Computed values

1. Bi₃Ba₂ (Pmmm): DFT (PBE) average volume per atom 40.8 Å^3/atom; vs experimental value: Bi3Ba2 (Immm): volume 38.43 Å³/atom (293 K, diffraction)